Calculated properties

| crystal | symmetry | system | method | remark | calculated band-gap energy [eV] | experiment |
|---|---|---|---|---|---|---|
| PtHgF6 | R-3 | +1.6% uniaxial strain parallel to [0001] | DD-RSH-CAM | - | 6.1 | - |
| GeSi4C2 | R3m | +1.5% biaxial strain in the (0001) plane, other dimensions held | GFN1-xTB (tight binding) | - | 0.0 | - |
| La2FeAlO6 | Fm-3m | - | GGA-PBEsol | doubtful | 0.0 | - |
| Zn3Sn3Se4Te2 | C2/m | - | HSE | - | 0.0 | - |
| AlInSe<sub>2</sub> | P4/mmm | - | optPBE-vdW | - | 0.0 | - |
| GaCo<sub>2</sub>Fe<sub>2</sub> | R-3m | - | HSE | - | 0.0 | - |
| cubic Cu<sub>3</sub>N | - | - | B3LYP | - | 1.7 | band gap 1.75 eV |
| Si<sub>5</sub>Ge<sub>4</sub>Sn | Imm2 | +1.2% strain applied along the [001] axis | GGA-PBEsol | - | 0.0 | - |
| MoW<sub>5</sub>Nb | Fmm2 | (010) biaxial strain, ε<sub>∥</sub> = +2%, ε<sub>⊥</sub> = 0 | HSE03 | - | 0.0 | - |
| Si<sub>6</sub>CSn<sub>4</sub>Ge | P1 | - | LAK | - | 0.3 | - |
| Al<sub>2</sub>O<sub>3</sub> | P6<sub>3</sub>/mmc | - | HSE | - | 6.3 | Al2O3 (α, R-3c): band gap 8.8 eV (direct) |
| GeSe | F-43m | at 2 GPa | DFT-LDA | - | 0.0 | GeSe (Pnma) at ambient pressure: band gap 1.0 eV (single crystal, optical absorption) |
| ZrAg<sub>2</sub>Cs<sub>2</sub>Se<sub>4</sub> | P1 | - | GGA-PBEsol | - | 1.0 | - |
| SnCd<sub>5</sub>S<sub>5</sub>Se | P3m1 | - | HSE12 | - | 0.0 | - |
| C5H8Se3 | C2/c | on the lattice of C5H8Te3 | DFT-LDA | - | 1.7 | - |
| AlInAu<sub>2</sub>SSe<sub>3</sub> | P1 | - | PBE0 | - | 3.1 | - |
| Na<sub>2</sub>SeCl<sub>2</sub>Br<sub>4</sub> | I4/m | - | HSE | - | 3.0 | - |
| CH<sub>7</sub>P<sub>7</sub>O<sub>4</sub> | Pc | - | HSE06+D3 | - | 1.9 | - |
| NiNb<sub>2</sub> | Cmmm | Cmmm-type ordering | HSE | - | 0.0 | - |
| GaFeMnW | P4<sub>2</sub>22 | - | LAK | - | 0.0 | - |
| dimorphite (As4S3) | Pnma | +0.5% biaxial strain in the (001) plane | HSE06+D3 | - | 3.0 | - |
| HgBaKSb | F-43m | - | N12-SX | - | 1.3 | - |
| BiN<sub>2</sub>F<sub>5</sub> | Immm | biaxially strained by +3% in the (100) plane | PBEsol0 | - | 5.2 | - |
| TaAlSn<sub>2</sub>O<sub>6</sub> | R-3 | in the Ge<sub>2</sub>AlTaO<sub>6</sub> lattice | HSE | - | 1.8 | - |